First-principles data

formula, symmetry, case, lab value, method, remark, result
trigonal In4Al2PSb5, "P3m1, trigonal", -, -, r2SCAN+SOC, doubtful: so small a gap may close between the k-points, calculated band gap E_g 0.06 eV
γ-tellurium dioxide, -, -1.2% uniaxial strain along [100], "unstrained TeO2 (alpha-TeO2 (paratellurite), P41212): smallest direct gap 3.79 eV (powder, diffuse reflectance spectroscopy)", HSE06, -, calculated lowest direct band-gap energy E_dir 4.464 eV
Pb3SnO6, R-3, at 6 GPa, -, LDA, without LO-TO splitting, highest-frequency Γ mode without LO–TO splitting 700 cm-1
monoclinic Mg2PbSnTe4, "P2/m, monoclinic", -, -, PET-MAD-S 1.6 (machine-learned potential), -, ΔH_f -0.68 eV per atom
orthorhombic BaPbTi2O6, "Pmm2, orthorhombic", -, -, HSE06, -, calculated lowest direct band-gap energy E_dir 3.765 eV
orthorhombic PbCdSe2, "Pmc21, orthorhombic", -, -, r2SCAN0, -, calculated lowest direct band-gap energy E_dir 3.225 eV
LuYTl2Te3S, Pm, -, -, PBEsol, doubtful, average ε_∞ 10.23; mean long-wavelength refractive index 3.199
CuAu-ordered copper aluminum disulfide, -, at 6 GPa, CuAlS2 (I-42d) at ambient pressure: volume 18.38 Å³/atom (diffraction), PBEsol, -, atomic volume 17.0 Å³ per atom